Calculated properties

Crystal & Space group & Case & Method & Remark & Result & measured \\
\hline
YAgTiS4 & Imma & - & PBEsol & - & theoretical band gap 0.0 eV & - \\
BaAg2SiSe4 & I-42m & - & HSE06 & - & mean electron effective mass 0.18 m_e & - \\
fluorite calcium difluoride & - & - & r²SCAN & without LO-TO splitting & highest zone-center phonon frequency 328 cm-1 & highest zone-centre phonon 323 cm⁻¹ (fluorite, single crystal, 300 K, Raman spectroscopy) \\
TiV2WN4 & P3m1 & - & PET-OMAD-S (machine-learned potential) & - & lowest optical phonon at the zone centre (negative if imaginary) 125.5 cm⁻¹ & - \\
YPd2ZnGa2 & P-3m1 & - & LDA & - & theoretical band gap 0.0 eV & - \\
InGaSb2 & P3m1 & - & PBEsol & - & lattice constant a 4.451 Å; lattice constant c 7.358 Å; density 5.630 g/cm³; mean distance to the nearest neighbour 2.698 Å & - \\
In2Ga3AsBi4 & R3m & - & LDA & - & volume 31 Å³/atom & - \\
Hf3TaC & Pm-3m & - & HSE06 & - & volume 18 Å³/atom & - \\
CsRbGeBr2Cl2 & I4mm & - & HISS & - & theoretical band gap 2.1 eV & - \\
Pb6HgSe3Te4 & R3m & - & HISS & - & theoretical smallest direct gap 1.316 eV; hole mass (harmonic mean over directions) 0.243 m_e & - \\
LaZr5Al4 & P4/mmm & - & HSE06 & - & theoretical band gap 0.0 eV & - \\
Sn2PbSiO8 & C2/m & lattice fixed to that of Sn2GeSiO8 & HSE12s & - & theoretical band gap 3.5 eV & - \\
CsSrTlCl6 & P312 & - & HSE06 & - & theoretical smallest direct gap 3.860 eV & - \\
Ti4Pt4Pb3Si & Amm2 & - & PET-OMAD-S (machine-learned potential) & - & bulk modulus 141 GPa & - \\
ordered SrSe0.5Te0.5 & R-3m & - & PBEsol & - & formation energy -1.9 eV/atom & - \\
rhodium monoboride (RhB) & I41md & - & PET-OMAD-S (machine-learned potential) & - & volume 10 Å³/atom & - \\